First-principles data

BLYP+D3(BJ) run on SrCuSF [P4/nmm] finished: computed energy band gap = 1.92 eV; vs expt.: band gap = 3.1 eV
DFT-r2SCAN run on Y2Co6Al3B [P-6m2] finished: density of states within about 0.4 eV of the Fermi energy = 0.678 states/eV per atom
DFT-r2SCAN run on Na3SbTe4 [I-43m] finished: mean atomic volume = 32.9 Å³ per atom
DFT-r2SCAN run on CaZrN2 [I-42d] finished: mean atomic volume = 16.7 Å³ per atom
PET-OMat-S (machine-learned potential) run on Mo2Re2FeCoGa2 [P-4m2] finished: elastic stiffness constant C44 = 85.20 GPa, νH = 0.369, longitudinal acoustic velocity (polycrystalline average) = 5.064 km/s, transverse wave speed cT in a polycrystalline solid = 2.305 km/s, Debye temperature from elastic constants = 321.0 K
MACE-MPA-0 (machine-learned potential) run on DyPtPb [F-43m] (remark: not the ground state) finished: longitudinal acoustic velocity (polycrystalline average) = 2.901 km/s, transverse wave speed cT in a polycrystalline solid = 1.465 km/s, Debye temperature from elastic constants = 165.5 K
PET-MAD-S 1.6 (machine-learned potential) run on In3Ga2As2Sb3 [C2] finished: mean atomic volume = 29.8 Å³ per atom
PBE0 run on C2H6Se6 [P2_1/c], under an applied pressure of 2 GPa (remark: doubtful) finished: computed direct gap Eg,dir = 1.151 eV
r²SCAN+rVV10 run on Mn2CrSe4 [P-42m], on the lattice of Cu2CrSe4 finished: computed energy band gap = 0.00 eV
DFT-r2SCAN run on CsCrS2 [Immm], antiferromagnetic order between adjacent (001) planes finished: computed energy band gap = 0.00 eV
DFT-r2SCAN run on CaLaGaSn [Amm2] finished: enthalpy of formation = -0.76 eV/atom
SCAN+rVV10 run on C7H6N2 [P21], at 1.5 GPa finished: computed direct gap Eg,dir = 3.677 eV